Computed values

Calculations on WMoTe4 in P-6m2 (-3% biaxial strain parallel to (0001)) with rev-vdW-DF2 yield a lattice parameter along the a axis of 3.429 Å, a lattice constant c of 14.31 Å, a density ρ of 9.006 g/cc, an average distance from each atom to its closest neighbor of 2.718 Å, a minimum distance from Mo to its nearest neighbors of 2.714 Å and a distance from Mo to its farthest first-shell neighbor of 2.714 Å. Calculations on MgSnO2 in P4mm with PBE+D3(BJ) yield a lattice parameter along the a axis of 3.865 Å, a lattice constant c of 4.578 Å, a density ρ of 4.249 g/cc and an average distance from each atom to its closest neighbor of 2.055 Å. Calculations on Si4Ge3C in P-43m with DFT (PBEsol) yield a lattice parameter along the a axis of 5.234 Å, a density ρ of 3.963 g/cc, an average distance from each atom to its closest neighbor of 2.143 Å, a minimum distance from Ge to its nearest neighbors of 2.364 Å and a distance from Ge to its farthest first-shell neighbor of 2.364 Å. Calculations on TmCo4Ge2 in P42/mnm with DFT (PBE) yield a lattice parameter along the a axis of 7.218 Å and a lattice constant c of 3.689 Å. Calculations on B2NSb in C2/m with r²SCAN+rVV10 yield a lattice parameter along the a axis of 14.16 Å, a cell parameter along the b axis of 2.737 Å, a lattice constant c of 5.664 Å and a lattice angle β of the conventional cell of 109.9 degrees. Calculations on a nanosheet of WSeTe with DFT (PBEsol) yield a lattice parameter along the a axis of 3.383 Å, an average distance from each atom to its closest neighbor of 2.594 Å and a separation of the outermost nuclei along the surface normal of 3.492 Å. With DFT (PBE), we obtain for a nanosheet of BiSbSe2Te a lattice parameter along the a axis of 4.207 Å, a cell parameter along the b axis of 7.304 Å, an average distance from each atom to its closest neighbor of 2.905 Å and a separation of the outermost nuclei along the surface normal of 7.275 Å. With r2SCAN meta-GGA, we obtain for ThGa in Pnma (uniaxial strain ε = +0.75% along [001]) a lattice parameter along the a axis of 16.38 Å, a cell parameter along the b axis of 4.120 Å, a lattice constant c of 6.117 Å, a density ρ of 9.712 g/cc, an average distance from each atom to its closest neighbor of 2.876 Å and a minimum distance from Th to its nearest neighbors of 3.125 Å. As measured, ThGa (Pnma) has a = 16.346, b = 4.136, c = 6.053 Å (diffraction, on the paper's own axes). With DFT (PBE), we obtain for BaZnOSe in Pm a lattice parameter along the a axis of 7.223 Å, a cell parameter along the b axis of 3.843 Å, a lattice constant c of 13.37 Å, a density ρ of 5.335 g/cc, an average distance from each atom to its closest neighbor of 2.270 Å and a lattice angle β of the conventional cell of 92.91 degrees. Calculations on LiTaO3 in R-3c (+3% biaxial strain parallel to (0001)) with r2SCAN meta-GGA yield a lattice parameter along the a axis of 5.343 Å, a lattice constant c of 13.42 Å, a density ρ of 7.085 g/cc, an average distance from each atom to its closest neighbor of 2.012 Å, a minimum distance from Ta to its nearest neighbors of 1.996 Å and a distance from Ta to its farthest first-shell neighbor of 1.996 Å. Measurements on unstrained LiTaO3 (3m, R3c) find a density of 7.45 g/cm³ (single crystal). Measurements on unstrained LiTaO3 (trigonal, R-3c) find a = 5.22, c = 13.763 Å. With DFT (PBE), we obtain for MnFe4Ni11 in Cm (-1.2% biaxial strain parallel to (010)) a lattice parameter along the a axis of 7.897 Å, a cell parameter along the b axis of 3.597 Å, a lattice constant c of 12.67 Å, a density ρ of 8.596 g/cc, an average distance from each atom to its closest neighbor of 2.466 Å and a minimum distance from Mn to its nearest neighbors of 2.482 Å. With DFT (PBE), we obtain for Pr5Co3Al2 in I213 a lattice parameter along the a axis of 9.768 Å.